With DFT-LDA, we obtain for Pd6Ge2Si (space group P-62m, no. 189) (P-62m ordering, 42% unlike pairs) (remark: doubtful: it includes the strain energy of another functional's geometry) a configurational energy relative to the ordered P-62m structure containing 50% unlike pairs of 29.42 meV/atom.
With hybrid DFT (HSE06), we obtain for ordered TlGaS0.5Se1.5 (space group P3m1, no. 156) (remark: doubtful: the step to a band edge, which was taken from another method's bands, may not hold here) a computed smallest valence-to-conduction band gap at the same k-point of 0.406 eV.
With LAK, we obtain for platinum monosilicide (space group P2_13, no. 198) an electronic density of states near the Fermi level (within about 0.2 eV) of 0.171 states/eV per atom.
Calculations on FeRuBi2O6 (space group R3, no. 146) (+1.2% biaxial strain parallel to (0001)) with DFT (PBE) (remark: not the ground state; doubtful) yield a magnetic moment per atom of 0.39 μB per atom.
Calculations on Cu6CrZr (space group Pmm2, no. 25) with DFT (PBE) yield a computed band gap of 0.00 eV.
Calculations on DyPtBi (space group F-43m) with DFT (PBE) yield a cell length a of 6.779 Å, a ρ_calc of 12.08 g/cc, a nearest-neighbor distance averaged over all atoms of 2.935 Å, a minimum distance from Dy to its nearest neighbors of 2.935 Å and a maximum first-shell Dy–neighbour separation r_max of 2.935 Å. When it is measured, a = 6.644 Å (single crystal).
With B3LYP, we obtain for pyrite-type ruthenium(IV) sulfide (space group Pa-3, no. 205) (starting from the P1 structure) a computed smallest valence-to-conduction band gap at the same k-point of 2.623 eV. In experiments on it, the smallest direct gap is 1.85 eV.
Calculations on Ga2Pd2Ce (space group P4/nmm, no. 129) (-1.5% biaxial strain parallel to (110)) with PET-OMat-S (machine-learned potential) yield a strain energy of 0.410 meV/atom and a mean in-plane normal stress in the tension-positive convention of -0.240 GPa.
With SevenNet-0 (machine-learned potential), we obtain for NiPtIr2Si4 (space group Pm, no. 6) ([001] axis strained uniaxially by +4.5%) a strain energy of 7.802 meV/atom and a uniaxial stress σ (positive in tension) of 4.439 GPa.
Calculations on VTaTiSi6 (space group P2, no. 3) with DFT (PBEsol) yield an average volume per atom of 13.5 Å^3/atom.
Calculations on NiCo2Si6 (space group P-3m1, no. 164) (under an applied pressure of 4 GPa) with optB88-vdW yield a computed band gap of 0.00 eV.
With MS2, we obtain for InB5N2Sb4 (space group P3m1) an electronic density of states near the Fermi level (within about 0.4 eV) of 0.126 states/eV per atom.
With DFT (PBEsol), we obtain for Cu4O2SeS (space group P2) (-2.25% biaxial strain in the (001) plane) an average volume per atom of 13.8 Å^3/atom.
With DFT-LDA, we obtain for VTiSi2 (space group Pmmm) (on the lattice of ZrTiSi2) an electronic density of states near the Fermi level (within about 0.2 eV) of 0.889 states/eV per atom.
Calculations on ordered W0.25Mo0.75S2 (space group Pmm2, no. 25) (-0.75% biaxial strain parallel to (010)) with rev-vdW-DF2 yield a hole effective mass mh* harmonically averaged over directions of 0.796 m_0, a strain energy of 1.951 meV/atom and a mean in-plane normal stress in the tension-positive convention of -2.151 GPa.
Calculations on Ti2GeSi3 (space group C222) (+1.5% uniaxial strain along [001]) with DFT (r2SCAN) yield an average volume per atom of 14.6 Å^3/atom.
Calculations on TlAgSe2 (space group R3m, no. 160) with PET-OMat-S (machine-learned potential) (remark: without LO-TO splitting) yield a highest phonon wavenumber at q = 0 (without LO–TO splitting) of 162 cm^-1.
With r²SCAN+rVV10, we obtain for W3MoS8 (space group P-6m2) (remark: without LO-TO splitting) a highest phonon wavenumber at q = 0 (without LO–TO splitting) of 473 cm^-1.
With optB86b-vdW, we obtain for Pt3TeSe5 (space group P3m1, no. 156) an average volume per atom of 21.2 Å^3/atom.
With DFT-LDA, we obtain for Cd2AsBr (space group R-3m, no. 166) an electronic density of states near the Fermi level (within about 0.2 eV) of 0.214 states/eV per atom, a mean Fermi velocity ⟨vF⟩ of 6.588 10⁵ m/s, a VRH shear modulus G of 17.73 GPa, a VRH Young's modulus of 48.11 GPa, an elastic stiffness c11 of 83.23 GPa and an elastic stiffness c12 of 46.50 GPa.
With DFT (PBE), we obtain for GaYO3 (space group I4/mcm, no. 140) an average electron effective mass of 0.82 m_0.
With DFT (PBE), we obtain for antiperovskite tetracobalt nitride a ρ_calc of 8.047 g/cc, a nearest-neighbor distance averaged over all atoms of 2.015 Å, a cell length a of 3.721 Å and an average distance from the Co site to its first coordination shell of 2.375 Å. Experiment gives Co4N (Pm-3m) a = 3.738 Å.
Calculations on V2Ti3S2Se8 (space group P3m1, no. 156) with DFT (PBE) (remark: doubtful: it includes the strain energy of another functional's geometry) yield a formation energy from the elements of -0.97 eV per atom.
With optB88-vdW, we obtain for HfZrSiN (space group R3m, no. 160) (remark: doubtful: it includes the strain energy of another functional's geometry) a formation energy from the elements of -1.14 eV per atom.
With DFT (r2SCAN), we obtain for Mn2PbSeTe2 (space group Imm2, no. 44) a hole effective mass mh* harmonically averaged over directions of 0.514 m_0 and a maximum site-projected spin moment of 4.449 Bohr magnetons.
Calculations on TiNiSi (space group F-43m) with DFT (PBE) yield a hole effective mass mh* harmonically averaged over directions of 1.100 m_0, a VRH shear modulus G of 92.77 GPa, a VRH Young's modulus of 232.4 GPa, an elastic stiffness c11 of 262.8 GPa and an elastic stiffness c12 of 103.3 GPa.
Calculations on a sheet of WSSe (-1.2% biaxial strain in its plane) with GFN1-xTB (tight binding) yield a strain energy of 3.662 meV/atom and a mean in-plane 2D stress (positive = tensile) of -1.647 N/m.
Calculations on HfCdCu2O4 (space group P-3m1, no. 164) with DFT (r2SCAN) yield a magnetic moment per atom of 0.02 μB per atom.
With DFT-LDA, we obtain for CdSnO2 (space group P4mm, no. 99) (under an applied pressure of 1.5 GPa) an average electron effective mass of 0.34 m_0.
With DFT (PBE), we obtain for NbAl (space group P4/mmm) a lowest zone-center optical phonon frequency (negative if imaginary) of 219.0 cm^-1.
With DFT (PBE), we obtain for AlInCdO4 (space group R3m, no. 160) (under an applied pressure of 10 GPa) a cell length a of 3.282 Å, a unit cell dimension c of 26.95 Å, a ρ_calc of 6.308 g/cc, a nearest-neighbor distance averaged over all atoms of 1.979 Å, a minimum distance from Al to its nearest neighbors of 1.828 Å and a maximum first-shell Al–neighbour separation r_max of 1.895 Å.
Calculations on PtVTe4 (space group C2/m, no. 12) with PBE+D3(BJ) yield an average volume per atom of 24.5 Å^3/atom.